Calculated properties

With DFT (PBEsol), we obtain for ferroelectric LN in No. 161 a volume of 10.5 Å³ per atom. As measured, it has a volume of 10.62 Å³/atom (300 K, diffraction).
With MACE-MPA-0+D3(BJ) (machine-learned potential), we obtain for ordered NaCl0.75Br0.25 in No. 139 a volume of 22.8 Å³ per atom.
Calculations on Ag2CoVO4 in No. 13 with PBE+U yield a volume of 12.7 Å³ per atom.
With RPBE, we obtain for Cs2TlNiF6 in Fm-3m (at 10 GPa) a volume of 16.5 Å³ per atom.
With DFT (PBE), we obtain for ordered Ge0.125Si0.875 in No. 215 (-2% uniaxial deformation along [111]) a volume of 20.5 Å³ per atom.
With MACE-MPA-0 (machine-learned potential), we obtain for titanium orthosilicate (TiSiO4) in No. 3 a volume of 16.9 Å³ per atom.
Calculations on Cs2RbYF6 in No. 225 with r2SCAN meta-GGA yield a volume of 22.5 Å³ per atom. When it is measured, the volume is 22.29 Å³/atom (diffraction).
Calculations on AuZr2 in No. 139 with PET-OMat-S (machine-learned potential) yield a volume of 21.3 Å³ per atom. In the lab, it shows a volume of 20.52 Å³/atom (diffraction).
Calculations on ordered CdS0.5Se0.5 in No. 115 (P-4m2 ordering, 67% unlike pairs) with PET-OMAD-S (machine-learned potential) yield a volume of 26.4 Å³ per atom.
Calculations on BaSrZrSnO6 in P4/nmm with r2SCAN meta-GGA yield a volume of 14.1 Å³ per atom.
With DFT (PBEsol), we obtain for LuInO2Se in No. 10 (under an applied pressure of 10 GPa) a volume of 16.1 Å³ per atom.
Calculations on Ce3ZrO8 in No. 123 with PBE+U yield a volume of 13.2 Å³ per atom.
Calculations on Nb3MoO8 in No. 65 (biaxial ε∥ = -2%, (100) plane) with r2SCAN meta-GGA yield a volume of 11.4 Å³ per atom.
Calculations on wurtzite gallium(III) phosphide in No. 186 with DFT (PBEsol) yield a volume of 20.1 Å³ per atom. When GaP (F-43m) is measured, the volume is 20.24 Å³/atom (diffraction).
With SevenNet-l3i5 (machine-learned potential), we obtain for HgMnSi in No. 216 (remark: not the ground state) a volume of 20.5 Å³ per atom.
Calculations on MgSn5O6 in No. 99 (biaxial ε∥ = -0.8%, (001) plane) with SevenNet-0+D3(BJ) (machine-learned potential) yield a volume of 17.2 Å³ per atom.
Calculations on ordered ZnS0.5Se0.5 in No. 115 (-0.5% uniaxial deformation along [100]) with SevenNet-l3i5 (machine-learned potential) yield a volume of 21.9 Å³ per atom.
Calculations on Co2Pd in No. 164 with EAM (force field) yield a volume of 12.6 Å³ per atom.
Calculations on InGaPAs in P3m1 (+2% biaxial strain in the (0001) plane) with r2SCAN+D3(BJ) yield a volume of 24.7 Å³ per atom.
With DFT (PBE), we obtain for CuAu-ordered Ga2SbAs in P-4m2 a volume of 26.8 Å³ per atom.
Calculations on MgZn7O8 in R3m with PBEsol+D3 yield a volume of 11.6 Å³ per atom.
With DFT (PBEsol), we obtain for Au2AgSb in No. 187 a volume of 21.2 Å³ per atom.
With DFT (PBE), we obtain for C15 CaAl2 in Fd-3m a volume of 21.4 Å³ per atom. In the lab, it shows a volume of 21.49 Å³/atom (diffraction).
With DFT (PBEsol), we obtain for LaBiAl2O6 in I-42m a volume of 10.7 Å³ per atom.